- trigonal RbAu3S2 (P-3m1): hybrid DFT (HSE06) theoretical energy band gap 2.60 eV
- orthorhombic Bi2PtO2S2 (Immm): hybrid DFT (HSE06) theoretical energy band gap 1.30 eV
- rhombohedral CsLaS2 (R-3m): G0W0 with spin-orbit coupling theoretical energy band gap 3.86 eV
- pyrite-type magnesium ditelluride (Pa-3): DD-RSH-CAM with spin-orbit coupling theoretical energy band gap 1.90 eV
- rhombohedral barium titanate (R3m): DFT (PBE) theoretical energy band gap 2.62 eV; vs observed: BaTiO3 (P4mm): band gap = 3.1 eV (powder, diffuse reflectance)
- trigonal RaCd2As2 (P-3m1): HSEsol theoretical energy band gap 0.68 eV
- monoclinic PaSe2Br (P21/m): hybrid DFT (HSE06) theoretical energy band gap 0.96 eV
- PbB2O3F2 (C2/m): r2SCAN+rVV10 theoretical energy band gap 2.85 eV
- Sr3Lu2O6 (R-3c): DD-r2SCANH with spin-orbit coupling theoretical energy band gap 6.26 eV
- monoclinic ordered Ta0.5Nb0.5SBr (Cm): hybrid DFT (HSE06) theoretical energy band gap 1.06 eV
- rhombohedral NaNbN2 (R-3m): hybrid DFT (HSE06) theoretical energy band gap 1.90 eV
- hexagonal SrZnGe (P-6m2): DFT (r2SCAN) theoretical energy band gap 0.00 eV
- K4BeAs2 (R-3m): r2SCAN+rVV10 theoretical energy band gap 1.30 eV
- monoclinic TaSCl3 (Pc): hybrid DFT (HSE06) theoretical energy band gap 3.15 eV
- trigonal barium bromoiodide (P3m1): rev-vdW-DF2 theoretical energy band gap 3.77 eV; vs observed: BaIBr (Pnma): band gap = 5.58 eV (measured exciton peak)
- monoclinic NaLi5(CO3)3 (C2): hybrid DFT (HSE06) theoretical energy band gap 6.36 eV